First-principles data

hexagonal indium nitride, uniaxial strain ∥ [0001]: +0.8%
functional: GFN1-xTB (tight binding)
volume: 17.5 Å³/atom
expt.: unstrained InN (P63mc): volume 15.39 Å³/atom (diffraction)

ordered Hg0.5Mg0.5Se in P3m1, at 1 GPa
functional: SevenNet-l3i5 (machine-learned potential)
volume: 28.3 Å³/atom

Al2 Ga1 P3 in Imm2
functional: r2SCAN meta-GGA
volume: 20.4 Å³/atom

ordered InP0.25As0.75 in Amm2
functional: DFT (PBE)
volume: 28.8 Å³/atom

Bi3 S2 Sb1 Te4 in Cm
functional: PET-OMat-S (machine-learned potential)
remark: doubtful: it relaxed to a cell whose proportions differ from the given one's by over 8%
volume: 35.0 Å³/atom

Ge3Si3N8 in C2
functional: DFT (PBE)
volume: 10.8 Å³/atom

4H-silicon carbide in P6_3mc, uniaxial strain ∥ [0001]: -2.4%
functional: DFT (PBEsol)
volume: 10.2 Å³/atom
expt.: unstrained SiC (R3m): volume 10.33 Å³/atom (diffraction)

Mo1 W6 in R-3, +1.5% (0001) biaxial strain
functional: EAM (force field)
volume: 16.2 Å³/atom